Rb2KPaF8 (space group I-4m2) was studied in r²SCAN, where its V/N equals 18.7 Å³/atom.
La6InBi (space group P4/mmm) was studied in r²SCAN, where its V/N equals 32.8 Å³/atom.
Within r²SCAN, LaFe2C2 (space group Fddd) is found to have a V/N of 12.1 Å³/atom.
Cs2CaCdP2 (space group P-4m2) was studied in r2SCAN+rVV10, where its V/N equals 31.0 Å³/atom.
Within r2SCAN+rVV10, C2H12Cl2N8O10Sr (space group P-1) is found to have a V/N of 10.2 Å³/atom. Measurements on it find a volume of 10.60 Å³/atom (153 K, diffraction).
Within r2SCAN+U, InGaNpCl6 (space group P42nm) is found to have a V/N of 34.5 Å³/atom.
Ta2ZnAl (space group Amm2) was studied in r²SCAN, where its V/N equals 16.2 Å³/atom.
Within r2SCAN+rVV10, C14H13N5OZn (space group P-1) is found to have a V/N of 9.4 Å³/atom.
ScZnSi (space group P6_3/mmc) was studied in r²SCAN, where its V/N equals 16.9 Å³/atom.
Mn5AuCl12 (space group C2/m) was studied in r2SCAN+U+rVV10, where its V/N equals 23.0 Å³/atom.
Within r²SCAN, Ti6CuTe2 (space group P-62m) is found to have a V/N of 17.6 Å³/atom.
Th4AmO10 (space group I4/mmm) was studied in r²SCAN, where its V/N equals 14.3 Å³/atom.
Within r2SCAN+rVV10, BeBrCl (space group Ima2) is found to have a V/N of 24.3 Å³/atom.
PaHSBr (space group R3m) was studied in r2SCAN+rVV10, where its V/N equals 21.7 Å³/atom.
Pd2GeAs (space group Pmc21) was studied in r²SCAN, where its V/N equals 16.7 Å³/atom.
Within r²SCAN, ScPd7Au4 (space group P-1) is found to have a V/N of 16.0 Å³/atom.
Within r²SCAN, Li3Ho2ErSe6 (space group C2/m) is found to have a V/N of 22.8 Å³/atom.
W2Al3Ge (space group P1) was studied in r²SCAN, where its V/N equals 15.0 Å³/atom.
Tl4ZnBr6 (space group P4/mnc) was studied in r2SCAN+rVV10, where its V/N equals 30.3 Å³/atom.
Within r²SCAN, beta-zirconium oxide phosphate is found to have a V/N of 13.3 Å³/atom. Experimentally, it has a volume of 13.06 Å³/atom (diffraction).
Within r2SCAN+U, SrCuP2O7 (space group P2_1/c) is found to have a V/N of 12.4 Å³/atom. Measurements on it find a volume of 12.35 Å³/atom (293 K, diffraction).
Within r²SCAN, CrPaO5 (space group C2) is found to have a V/N of 12.8 Å³/atom.
Within r2SCAN+rVV10, CsInBr3 (space group P-1) is found to have a V/N of 41.0 Å³/atom.
Within r²SCAN, BaAu3Al4 (space group P4/mmm) is found to have a V/N of 21.1 Å³/atom.